| formula | space group | case | theory | theoretical band gap [eV] | observed |
|---|---|---|---|---|---|
| Cd3ZnO4 | P-43m | - | B3LYP | 1.55 | Cd3ZnO4 (alloy, Fm-3m): optical gap = 2.8 eV |
| Ta5NbSb2 | P-4m2 | +2% biaxial strain in the (001) plane, other dimensions held | DFT-LDA | 0.00 | - |
| InAl3Sb4 | Pmm2 | -2.25% biaxial strain in the (100) plane | HSE06@PBE | 1.22 | - |
| PdAu3Sn2 | C2/m | +1.5% biaxial strain in the (001) plane | DFT (PBE) | 0.00 | - |